At the PBE+D3(BJ) level, Cd2ClI3 (R-3m) shows an effective mass of electrons of 0.45 m_0.
At the r2SCAN+D3(BJ) level, a 2D slab of InS (P-6m2) (1 monolayer) shows an electron affinity of 4.33 eV.
According to SCAN, Cr2Hf5N8Ti (I4/mmm) has a net magnetization of 0.15 μ_B/atom.
According to PBEsol, a neutral lithium interstitial defect (Li_i) in MgO4Zn3 (Pm) (32-atom cell, μi = μi(pure element)) has a defect formation energy of -0.01 eV.
According to r2SCAN, a (11-20)-oriented CdO2Zn surface (P3m1) (8.4 Å thick) has a mean nearest-neighbour distance of 1.987 Å, a slab thickness d between the centres of the outermost atoms of 7.171 Å and a shortest interatomic contact of 1.869 Å.
According to PET-OMat-S (machine-learned potential), CsHK2Te (P4/mmm) has a maximum zone-centre vibrational frequency of the computational cell of 813.1 cm⁻¹.
According to PBE, O6Si2Zr (C222) has a formation enthalpy of -2.87 eV per atom.
According to r2SCAN, alpha-NaS (P-62m) has a calculated Eg of 1.19 eV.
According to PBEsol, SrCH2O3Cl (C2/m) has an atomic volume of 13.0 Å^3/atom.
According to PBE, a cadmium-for-indium substitution (Cd_In) in ZB InP (1 out of 16) has a calculated maximum gap around the Fermi energy of 0.457 eV and a calculated highest occupied to lowest unoccupied eigenvalue gap of 0.000 eV. As measured, undoped InP (sphalerite, F-43m) has a band gap of 1.35 eV (at Γ).
According to PBEsol, the (110) surface of β-Mg2P2O7 (C2/m) (5.0 Å film) has a mean nearest-neighbour distance of 1.626 Å, a slab thickness d between the centres of the outermost atoms of 3.958 Å and a shortest interatomic contact of 1.523 Å.
At the r2SCAN level, the (11-20) surface of MgZnSSe (P3m1) (8.1 Å film) shows an E_vac − E_VBM of 6.40 eV.
According to r2SCAN, the (11-20) surface of CoPdNi (P3m1) (5.3 Å film) has a net magnetization of 1.01 μ_B/atom.
At the MACE-MPA-0 (machine-learned potential) level, LaTiO3 (R-3c) shows an atomic volume of 12.5 Å^3/atom. When LaTiO3 (Pm-3m) is measured, the volume is 12.05 Å³/atom (diffraction).
According to PET-OMat-S (machine-learned potential), Al5Cu4Fe (P4/mmm) has an atomic volume of 12.9 Å^3/atom.
At the r2SCAN level, the (010) surface of In5GaAs6 (Cm) (6.5 Å film) shows an E_vac − E_VBM of 5.11 eV.
According to LDA, a 2D slab of GeSe2Sn (Pmc2_1) (N = 2 layers) (remark: doubtful) has an electron affinity of 4.36 eV.
At the PBE level, the (110) surface of zinc-blende ZnS (F-43m) (11.4 Å film) shows a calculated Eg of 2.46 eV. Experiment gives bulk ZnS (β, F-43m) a band gap of 3.6 eV (0 K).
According to PBEsol, ThCr2Si2-type As2BaPd2 has a formation enthalpy of -0.76 eV per atom.
According to PBEsol, a (001)-oriented B20 CoSi surface (4.4 Å thick) has a surface energy of 2.20 J/m2.
According to r2SCAN, P substituting for S (site 1 of 3) in Cd5BeS3Se3 (P3m1) (1 in 12) has a ΔE_sub of 2.44 eV.
At the r2SCAN level, Re8TiZr3 (P3m1) shows a formation enthalpy of -0.37 eV per atom.
According to PBEsol, HNb (I4/mmm) has an average DOS within approximately ±0.2 eV of the Fermi level of 0.531 states/eV per atom and a mean Fermi velocity ⟨vF⟩ of 4.730 10⁵ m/s.
According to PBEsol, a (11-20)-oriented CaIn2 surface (P6_3/mmc) (7.3 Å thick) has a vacuum work function of 3.81 eV.
According to SevenNet-l3i5 (machine-learned potential), PdNiGe (P4/nmm) has a formation enthalpy of -0.47 eV per atom.
According to r2SCAN+D3(BJ), Bi substituting for Se in 1T-HfSe2 (P-3m1) (1 in 18) has an a-axis length of 3.747 Å, a c lattice constant of 6.284 Å, an average bond length at the dopant site (3 nearest neighbors) of 2.991 Å and a relative variation of the volume per atom of 0.929 %.
At the PBE0@PBE level, a (100)-oriented orthorhombic MgN2Si surface (13.3 Å thick) shows a calculated Eg of 4.22 eV. In experiments on bulk MgN2Si (wurtzite-type superstructure, orthorhombic, Pna21), the band gap is 5.6 eV (powder, X-ray absorption and emission spectroscopy).
At the PBE+D3(BJ) level, a sulfur-for-iodine substitution (S_I) (next to 2 Cd) in Br2CdI2Mg (Pmm2) (1 out of 8) shows a cell spin magnetic moment of 0.985 μB and a largest atomic spin magnetic moment of 0.437 μB.
At the PBE level, GaIn3Mg2O8 (R-3m) shows an effective mass of electrons of 0.25 m_0.
At the rSCAN level, a gallium-for-chromium substitution (Ga_Cr) in a sheet of CrGeTe3 (1 out of 6) shows an E_vac − E_VBM of 5.23 eV.
According to PBEsol, AlN2Sc (C2/m) (biaxial ε∥ = +1% in (001) ∥ {311}_cubic) has a calculated maximum gap around the Fermi energy of 0.619 eV and a calculated highest occupied to lowest unoccupied eigenvalue gap of 0.619 eV.
According to PBE, WMoN2 (P63/mmc) has an average DOS within approximately ±0.4 eV of the Fermi level of 0.386 states/eV per atom.